Simulation summary

With PBEsol, we obtain for ScIn2Se4 (Imma) (on the lattice of ScIn2S4) a density of states within about 0.4 eV of the Fermi level of 0.354 states/eV per atom.
Calculations on CrFe5Al2 (I4/mmm) (+1.2% uniaxial strain along [001]) with PBEsol+DMFT yield a largest lasting moment of a d shell in the paramagnet of 1.850 μB and a largest instantaneous moment of a d shell of 2.349 μB.
Calculations on C2Cl4N3P (Cmcm, orthorhombic) (-0.75% (010) biaxial strain) with HISS yield a calculated band gap of 5.47 eV.
Calculations on Co2RuSi2 (R3m) (on the lattice of Co2NiSi2) with LDA yield a net moment of 0.13 μB per atom.
With r2SCAN+D3(BJ), we obtain for In4Ga2Se5S (P3m1) (-2.4% uniaxial strain along [1-100]) a hole mass (harmonic mean over directions) of 0.286 m_e, an energy relative to the unstrained cell of 3.599 meV/atom and a uniaxial stress, positive in tension of -1.694 GPa.
Calculations on ZrAs2O6F2 (P-3m1, trigonal) (+2.4% uniaxial strain parallel to [0001]) with HSE06+D3 yield a mean transverse strain of -0.168 %.
In the lab, Ga0.25Al0.75N (alloy, wurtzite, P63mc) shows a band gap of 5.25 eV (film, 300 K, deep-UV photoluminescence). With GLLB-SC, we obtain for ordered Ga0.25Al0.75N (P-43m, cubic) a calculated smallest direct gap of 5.448 eV.
Calculations on CdK4AsP (R3m, rhombohedral) with HSE06@PBE yield a calculated band gap of 1.31 eV.
Calculations on Mo2PbIn2O8 (R-3m, rhombohedral) with r2SCAN yield a hole mass (harmonic mean over directions) of 2.028 m_e.
With r2SCAN+D4, we obtain for Al2SeSCl2 (Pm) (-2.4% uniaxial strain along [010]) a volume of 24.2 Å³ per atom.
Calculations on yuanjiangite (SnAu) (+1% (0001) biaxial strain) with HSE06 yield a density of states within about 0.2 eV of the Fermi level of 0.293 states/eV per atom, a mean Fermi velocity of 13.15 10⁵ m/s, an energy relative to the unstrained cell of 2.189 meV/atom and a mean in-plane stress, positive in tension of 1.561 GPa.
Calculations on Ag2CuSn3 (R-3c, rhombohedral) with r2SCAN yield an energy of formation of 0.10 eV per atom.
Calculations on Fe2Cu2TeO6 (C2/m, monoclinic) with PET-OMat-S (machine-learned potential) (remark: without LO-TO splitting) yield a top optical phonon of 492 cm⁻¹.
Calculations on RhSb2 (P21/c) (+2.4% uniaxial strain along [100], other dimensions held) with N12 yield an energy relative to the unstrained cell of 7.011 meV/atom and a uniaxial stress, positive in tension of 4.506 GPa.
With r2SCAN, we obtain for Cu5PtCo (R3m, rhombohedral) (+1.2% (0001) biaxial strain) a volume of 12.4 Å³ per atom.
Calculations on NiMn3Y2Si4 (P-4m2, tetragonal) with PBEsol+DMFT yield a largest lasting moment of a d shell in the paramagnet of 2.166 μB and a largest instantaneous moment of a d shell of 2.713 μB.